When AlSb (F-43m) is measured, the volume is 28.86 Å³/atom (diffraction). AlSb (F-43m) was studied in r2SCAN, where its volume equals 29.5 Å³/atom. Ba3SrCa2W2O12 (Pm, #6) was studied in r2SCAN+rVV10, where its volume equals 14.5 Å³/atom.